Simulation summary

| Crystal | Symmetry | Functional | Volume per atom [A^3/atom] | experimental value |
|---|---|---|---|---|
| RbCeSn2Cl8 | C2/m | r²SCAN+U | 35 | - |
| Na3Be2F8 | R-3m | r²SCAN | 11 | - |
| PdCuAu | Cmcm | r²SCAN | 15 | - |
| K2Te4O9 | P21/c | r²SCAN | 17 | - |
| PuCm2O6 | P-3m1 | r²SCAN+U | 13 | - |
| Ca8Pd2Sb | C2/m | r²SCAN | 31 | - |
| Ba2NiAgZn6 | Fm-3m | r²SCAN | 23 | - |
| TiNb5Sn2 | P-4m2 | r²SCAN | 19 | - |
| La4Fe3Al16 | P4/mmm | r²SCAN | 19 | - |
| Ba3LaIrO6 | R-3c | r²SCAN | 17 | - |
| Ba2Sr4Sb3F2 | I4/mmm | r²SCAN+rVV10 | 32 | - |
| La3Pd2Sn7 | Cmmm | r²SCAN | 26 | - |
| D023 MgAg3 | - | r²SCAN | 17 | MgAg3 (Pm-3m): volume 17.34 Å³/atom (diffraction) |
| Sr3MgZn8 | R3m | r²SCAN | 21 | - |
| ordered Cs0.5Na0.5N2 | I41/amd | r²SCAN | 19 | - |
| Zr5Ru4Pd | P4/mmm | r²SCAN | 18 | - |
| Mg2Hf | I4/mmm | r²SCAN | 22 | - |
| Cs2MgTiS4 | Fddd | r²SCAN+rVV10 | 32 | - |
| W2Co21B6 | Fm-3m | r²SCAN | 10 | volume 9.97 Å³/atom (diffraction) |
| La4MgMn3O12 | P-1 | r²SCAN+U | 12 | - |
| FrPbF3 | R3c | r²SCAN | 23 | - |
| Ag8TeBr6 | R-3 | r²SCAN+rVV10 | 24 | - |
| SrRh2GeSi | I4mm | r²SCAN | 19 | - |
| Rb2MnSeS2 | C2/m | r²SCAN+rVV10 | 30 | - |
| CaGa2Ge | Pnma | r²SCAN | 21 | - |
| NH4AgBr3 | P-4m2 | r²SCAN | 17 | - |
| Y6CuSe3S2 | C2/m | r²SCAN | 23 | - |
| V3Ru | Fm-3m | r²SCAN | 13 | - |
| Ni2Zr3B2N3 | I4/mmm | r²SCAN | 11 | - |
| Ni5GeO4(BO3)2 | Pmc21 | r²SCAN+U | 9 | - |
| CrMn2B6 | Immm | r²SCAN | 7 | - |
| K3Na3HgF8 | R-3m | r²SCAN | 16 | - |